CSi7 (Pmm2, no. 25), point defect In_C, 1 in 4
functional: DFT-r2SCAN
lattice constant a: 3.725 Å
lattice constant b: 7.468 Å
lattice constant c: 5.237 Å
mean distance from the doped site to its 4 nearest neighbours: 2.541 Å
change in volume per atom: 5.300 %

CGe2Si (R3m, no. 160)
functional: DFT (LDA)
lattice constant a: 3.529 Å
lattice constant c: 17.65 Å
density: 4.850 g/cm³
mean distance to the nearest neighbour: 2.037 Å
shortest distance between two atoms: 1.877 Å

3C-silicon carbide, point defect P_Si, 1 in 16
functional: DFT-PBE
lattice constant a: 4.367 Å
mean distance from the doped site to its 4 nearest neighbours: 1.829 Å
change in volume per atom: -0.830 %

LiPF6 (lithium hexafluorophosphate) (R-3, no. 148), point defect Nb_P, 1 in 4
functional: DFT-r2SCAN
lattice constant a: 4.895 Å
lattice constant c: 12.92 Å
mean distance from the doped site to its 6 nearest neighbours: 1.897 Å
change in volume per atom: 7.432 %

rhombohedral graphite (carbon) (R-3m, no. 166)
functional: rev-vdW-DF2
lattice constant a: 2.466 Å
lattice constant c: 9.892 Å
density: 2.298 g/cm³
mean distance to the nearest neighbour: 1.424 Å
mean spacing of the layers: 3.297 Å
experimental value: a = 2.456, c = 10.044 Å (rhombohedral graphite); C (hexagonal diamond (lonsdaleite, 2H), P63/mmc): density 3.52 g/cm³ (theoretical density from lattice constants)

S2Se4Sn3 (P3m1, no. 156), point defect Br_Se (site 4 of 4), 1 in 16
functional: PBE+D3(BJ)
lattice constant a: 3.788 Å
lattice constant c: 18.00 Å
mean distance from the doped site to its 3 nearest neighbours: 2.892 Å
change in volume per atom: 0.358 %

Al3InN4 (P3m1, no. 156), point defect Ti_In, 1 in 4
functional: DFT-PBEsol
lattice constant a: 3.189 Å
lattice constant c: 10.47 Å
mean distance from the doped site to its 4 nearest neighbours: 1.938 Å
change in volume per atom: -1.382 %

TaN (tantalum nitride) (P-62m, no. 189)
functional: DFT-PBEsol
lattice constant a: 5.184 Å
lattice constant c: 2.898 Å
experimental value: a = 5.185, c = 2.908 Å (ε, hexagonal, powder, Debye-Scherrer X-ray diffraction)

AlNa3P2 (Ibam, no. 72)
functional: DFT-PBEsol
lattice constant a: 6.741 Å
lattice constant b: 13.19 Å
lattice constant c: 6.006 Å
density: 1.963 g/cm³
mean distance to the nearest neighbour: 2.632 Å
shortest distance between two atoms: 2.417 Å
experimental value: a = 6.764, b = 13.176 Å (diffraction, on the paper's own axes), density 1.94 g/cm³ (orthorhombic, calculated from X-ray cell)

Ag2BrCl (R-3m, no. 166), point defect Zn_Ag, under -1.5% of biaxial strain in the (0001) plane ({111} on the underlying cubic axes), 25% Zn
functional: DFT-PBE
lattice constant a: 3.993 Å
lattice constant c: 20.10 Å
mean distance from the doped site to its 6 nearest neighbours: 2.819 Å
change in volume per atom: -0.477 %

SbSe4V (P-6m2, no. 187), point defect Ti_V, under +2% of biaxial strain in the (0001) plane (on the ordered crystal's own axes), 1 in 4
functional: rev-vdW-DF2
lattice constant a: 3.538 Å
lattice constant c: 12.91 Å
mean distance from the doped site to its 6 nearest neighbours: 2.598 Å
change in volume per atom: -0.475 %

B20 NiSi (P213), Fe substituting for Ni, 1 in 16
functional: DFT-PBEsol
lattice constant a: 4.457 Å
mean distance from the doped site to its 7 nearest neighbours: 2.352 Å
change in volume per atom: -0.759 %

KBa3 (P63/mmc)
functional: DFT-PBEsol
lattice constant a: 8.835 Å
lattice constant c: 7.313 Å
density: 3.030 g/cm³
mean distance to the nearest neighbour: 4.352 Å
mean distance from K to its 12 nearest neighbours: 4.453 Å

Na3Sn (I4/mmm, no. 139), point defect Pb_Sn, 1 in 8
functional: DFT-PBEsol
lattice constant a: 4.804 Å
lattice constant c: 9.543 Å
mean distance from the doped site to its 12 nearest neighbours: 3.415 Å
change in volume per atom: 0.492 %

Ga4Ti2Y (I4/mmm, no. 139), point defect Si_Ga, 25% Si
functional: DFT-r2SCAN
lattice constant a: 6.628 Å
lattice constant c: 5.461 Å
mean distance from the doped site to its 9 nearest neighbours: 2.751 Å
change in volume per atom: -2.476 %

CN2Zr3 (P-1, no. 2), point defect Si_C, 1 in 4
functional: DFT-PBE
lattice constant a: 3.324 Å
lattice constant b: 5.757 Å
lattice constant c: 8.784 Å
mean distance from the doped site to its 6 nearest neighbours: 2.476 Å
change in volume per atom: 4.117 %